Calculated properties

compound & symmetry & system & method & remark & result & experimental value \\
\hline
RaSrTa2O7 & Immm & (001) surface & r2SCAN & - & VBM depth below vacuum 4.0 eV & - \\
Ag1 As27 I1 In27 & R3, rhombohedral & - & HSE06 & - & calculated band gap 0.3 eV & - \\
FeNbO4 & Pmma & - & r²SCAN+U & - & calculated direct band gap 1.48 eV & FeNbO4 (alloy, Pbcn): band gap = 2.08 eV (photoelectrochemical spectral response) \\
scandium nickel phosphide ScNi$_{2}$P$_{2}$ & P$\bar{3}$m1, trigonal & - & r2SCAN & - & density 5.20 g/cm3; formation energy ΔE$_{cp}$ relative to the most competing phases 36 meV atom⁻¹; cohesive energy E$_{c}$ 5.00 eV per atom; DOS at E$_{F}$ 0.83 per eV per atom & - \\
Ca6 N2 Te3 & R$\bar{3}$c, rhombohedral & - & an optimally tuned hybrid (PBE-based) & - & optimally tuned short-range exact-exchange fraction 17.7 %; ⟨r²⟩ − ⟨r⟩² of the Wannier function used for tuning 1.95 Å² & - \\
K2 S1 Se3 Zn1 Zr1 & Cm, monoclinic & - & r²SCAN+rVV10 & - & formation energy ΔE$_{cp}$ relative to the most competing phases 24 meV atom⁻¹ & - \\
C2 Cs1 O4 Rb1 & Pmc2$_{1}$, orthorhombic & - & r²SCAN+rVV10 & - & E$_{form}$ -1.7 eV per atom & - \\
yttrium silver antimonide YAgSb$_{2}$ & P4/nmm, tetragonal & - & r2SCAN & - & mean atomic volume 25 Å³ per atom & - \\
calcium magnesium cadmium telluride CaMgCdTe$_{3}$ & Cc, monoclinic & - & r²SCAN+rVV10 & - & shear modulus of elasticity 7 GPa; tensile modulus 20 GPa & - \\
yttrium indium sulfide YInS$_{3}$ & Pnma, orthorhombic & - & r2SCAN & - & density 4.50 g/cm3; formation energy ΔE$_{cp}$ relative to the most competing phases 54 meV atom⁻¹; cohesive energy E$_{c}$ 4.60 eV per atom & - \\
strontium vanadium oxide Sr$_{5}$V$_{3}$O$_{13}$ & P$\bar{3}$, trigonal & spin polarization neglected & r²SCAN+U & - & density 4.15 g/cm3 & - \\
tantalum molybdenum nitride TaMo$_{7}$N$_{12}$ & Cm, monoclinic & (11$\bar{4}$)-oriented surface & r2SCAN & - & γ$_{surf}$ 2.0 J/m2 & - \\
magnesium cadmium zinc telluride Mg$_{2}$CdZnTe$_{4}$ & I$\bar{4}$, tetragonal & carriers: holes & HSE06 with spin-orbit coupling where it matters, at 300 K & - & valence-band DOS effective mass m$_{d}$* from HSE06 0.94 m_e & - \\
Nb-Ir compound Nb$_{3}$Ir & Pm$\bar{3}$n, cubic & (210)-oriented surface & r2SCAN & - & WF 4.1 eV & - \\
calcium nickel iron oxide Ca$_{4}$Ni$_{11}$FeO$_{16}$ & R$\bar{3}$m, rhombohedral & - & r²SCAN+U & the magnetic order is undecided & maximum local magnetic moment 3.46 Bohr magnetons; magnetization 0.21 T; energy by which FM order is favored over the best competing order -61 meV per magnetic atom & - \\
cesium scandium oxide Cs$_{2}$Sc$_{4}$O$_{7}$ & P2$_{1}$/c, monoclinic & - & r²SCAN+rVV10 & - & density 4.66 g/cm3; formation energy ΔE$_{cp}$ relative to the most competing phases 10 meV atom⁻¹; cohesive energy E$_{c}$ 6.29 eV per atom & - \\
yttrium nickel germanide Y$_{3}$Ni$_{8}$Ge$_{8}$ & P4/mmm, tetragonal & (001)-oriented surface, spin polarization neglected & r2SCAN & - & γ$_{surf}$ 1.1 J/m2 & - \\
Cu8 Gd1 Mg3 Sb1 Se12 Si4 Te3 & Pm, monoclinic & - & r2SCAN & - & E$_{form}$ -0.6 eV per atom & - \\
(01$\bar{1}$5)-oriented Cd7 Gd1 Sb1 Se8 Te7 Zn8 surface & R3m, rhombohedral & - & r²SCAN+rVV10 & may be polar & γ$_{surf}$ 0.6 J/m2 & - \\
Cd1 Ge2 Li4 S6 Te1 & Cc, monoclinic & - & HSE06 & - & calculated direct band gap 3.44 eV; calculated band gap with SOC 3.29 eV & - \\
2H delafossite copper indium oxide & - & - & a learned potential, on slabs that it relaxed and DFT didn't & - & weighted surface energy ⟨γ⟩ from the Wulff construction (slabs optimised with an ML potential, not with DFT) 1.18 J/m2; fractional contribution of the dominant facet family to the Wulff surface area, using MLFF-relaxed rather than DFT-relaxed slabs 63 %; flatness of the Wulff polyhedron based on surface slabs relaxed only with a machine-learned force field 1; elongation of the Wulff construction from slabs optimized with a machine learning interatomic potential but not with DFT 1.83; sphericity Ψ of the Wulff construction from slabs optimized with a machine-learned interatomic potential and not with DFT 0.90 & - \\
RbSn$_{2}$CN$_{3}$H$_{6}$Br$_{6}$ & R3, rhombohedral & - & r²SCAN+rVV10 & - & E$_{form}$ -0.7 eV per atom & - \\
mercury bismuth antimonide Hg$_{3}$Bi$_{2}$Sb$_{2}$ & R$\bar{3}$m, rhombohedral & - & the RPA on formation and cohesion (on r²SCAN's orbitals) & - & formation energy E$_{f}$ at the RPA level 0.04 eV per atom; RPA atomization energy per atom 1.63 eV per atom & - \\
aluminum chromium selenide Al$_{2}$Cr$_{2}$Se$_{5}$ & R$\bar{3}$m, rhombohedral & - & r²SCAN+rVV10 & the magnetic order is undecided & net magnetization 0.0 μ_B/atom & - \\
Bi2 Cr12 Cs1 Nb16 Si6 V9 & P$\bar{6}$m2, hexagonal & - & r2SCAN & - & E$_{form}$ -0.2 eV per atom & - \\
Ba-Rh-Pd-Bi compound BaRhPd$_{7}$Bi$_{24}$ & R3, rhombohedral & (10$\bar{1}$1)-oriented surface & r²SCAN+rVV10 & - & γ$_{surf}$ 0.6 J/m2 & - \\
Ti-Pd compound Ti$_{2}$Pd$_{5}$ & C2/c, monoclinic & (110)-oriented surface & r2SCAN & - & γ$_{surf}$ 1.7 J/m2 & - \\
nickel manganese oxide Ni$_{9}$MnO$_{10}$ & C2/m, monoclinic & neutral vacancy on the Ni sublattice (VNi), Ni-rich conditions & r²SCAN+U & - & formation energy E$_{f}$ 1.5 eV & - \\
C1 N13 Si8 Sr1 Y3 & P3, trigonal & - & r²SCAN0 & - & calculated band gap 5.5 eV & - \\
TaNb2SnC2 & P63/mmc & (10-12) surface & r2SCAN & - & γ$_{surf}$ 1.6 J/m2 & - \\
Y5Ag2 & C2/c & (201) surface & r2SCAN & - & WF 3.2 eV & - \\
scandium gallium oxide ScGaO$_{3}$ & P6$_{3}$cm, hexagonal & - & r2SCAN & - & static relative permittivity 15 & - \\